DFT results

[r2SCAN] D019 MoIr3, Cu_Ir, 1 in 18: substitution energy E_sub = 1.05 eV
[r2SCAN+D4+SOC] Mg2Cu4Si2S2SbTe5 in P1, far pair (remark: doubtful: it includes the strain energy of another functional's geometry): defect pairing energy (negative when pairing is favourable) = -0.004 eV
[r2SCAN] EuIrAl4Si2 in P4/mmm, Ni_Ir, 1 in 4: substitution energy E_sub = 1.39 eV
[MACE-MPA-0 (machine-learned potential)] Cd3Hg3S2Te4 in Pm, P substituting for Te (site 3 of 4), 1 in 8: substitution energy E_sub = 0.92 eV
[SG4] WPd5Cu4 in P4/mmm, (110) surface, 5.9 Å film (remark: doubtful): electronic density of states near the Fermi level (within about 0.2 eV) = 0.716 states/eV per atom
[r2SCAN] HfZrTi2Se8, As substituting for Se (next to 2 Ti and 1 Zr) in a sheet, 1 in 32: unit-cell parameter a = 7.355 Å, cell length b = 12.73 Å, thickness d from the bottommost to the topmost atom = 3.142 Å, average bond length at the dopant site (3 nearest neighbors) = 2.561 Å, per-atom area change ΔA/A_0 = -0.556 %
[SCAN+rVV10] ordered Cd0.8Hg0.2S0.6Te0.4(010) surface in Cm, 8.6 Å film: electron affinity (EA) = 4.15 eV
[HSE06] TiAgAl2 in I-4m2, (100) surface, 7.8 Å film (remark: doubtful: it includes the strain energy of another functional's geometry): surface energy γ = 1.67 J m-2
[PBEsol] HfNb2Si2(100) surface in P4/mbm, 13.6 Å film: electron work function = 4.20 eV
[r2SCAN] Cu3PS2Se2 in Pmn21, I substituting for Se (site 1 of 2), 1 in 8: unit-cell parameter a = 7.392 Å, cell length b = 6.660 Å, cell length c = 6.249 Å, average bond length at the dopant site (4 nearest neighbors) = 2.685 Å, relative variation of the volume per atom = 2.808 %
[SevenNet-l3i5 (machine-learned potential)] Cu4Bi4Hf2O8SeS3 in Amm2: formation energy = -1.43 eV atom⁻¹
[HISS] AlBP2(100) surface in Pmn2_1, 8.6 Å film: electron affinity (EA) = 3.60 eV
[r2SCAN] La2Ir2Ni in C2/m, Ag_Ir, 1 in 12: electronic density of states near the Fermi level (within about 0.4 eV) = 0.635 states/eV per atom
[r2SCAN] ScCoRhSn in Pmmm: electronic density of states near the Fermi level (within about 0.4 eV) = 0.314 states/eV per atom, spin polarisation near the Fermi level = 24.53 %, isotropic shear modulus μ (Hill approximation) = 67.91 GPa, E_VRH = 176.3 GPa, largest on-site spin moment = 1.327 μ_B, energy relative to the composition-weighted average of ScCo2Sn and ScRh2Sn in their P4/mmm forms = -4.202 meV per atom
[r2SCAN] ordered Rb0.5Li0.5Cl in P4/nmm, V_Rb^{0}, 32-atom cell: mean outward NN displacement Δr around the defect = 0.026 Å, greatest distance moved by any host atom = 0.139 Å
[vdW-DF3-opt1] Hf2ZnC, (10-10) slab, about 8 Å thick (on the ordered crystal's own axes), with Pb for the outermost Zn: calculated bandgap = 0.00 eV
[HISS] BaPdSi3(100) surface in I4mm, 8.7 Å film (remark: doubtful: it includes the strain energy of another functional's geometry): surface energy γ = 0.81 J m-2
[optB86b-vdW] Au2SnBi2 in P21/m: calculated bandgap = 0.00 eV
[r2SCAN+rVV10] CrAlF6 in P-31c, V_F^{0}, 48-atom cell, from the pure elements: defect formation enthalpy ΔH_f = 5.55 eV
[HSE06] Ag2HgSnS2Se2 in P1: unit-cell parameter a = 7.469 Å, cell length b = 8.288 Å, cell length c = 11.13 Å, crystal density = 5.899 g/cm^3, mean nearest-neighbour distance = 2.491 Å, average bond length from Hg to its 4 closest atoms = 2.644 Å
[LDA] ScAgTe2O8(100) surface in Cmmm, 10.1 Å film (remark: doubtful: it includes the strain energy of another functional's geometry): surface energy γ = 1.56 J m-2
[r2SCAN] Ti4Sb4Te3Se in C2: electronic density of states near the Fermi level (within about 0.4 eV) = 0.269 states/eV per atom, energy relative to the composition-weighted average of TiSbTe and TiSbSe in their Immm forms = 11.34 meV per atom
[r2SCAN] rhombohedral CsPbF3: unit-cell parameter a = 6.895 Å, cell length c = 16.06 Å; vs observed: a = 6.85, c = 16.12 Å (diffraction)
[PBEsol] MoMnCo2 in P4/mmm, H_i^{0}, 32-atom cell, from the pure elements: defect formation enthalpy ΔH_f = -0.31 eV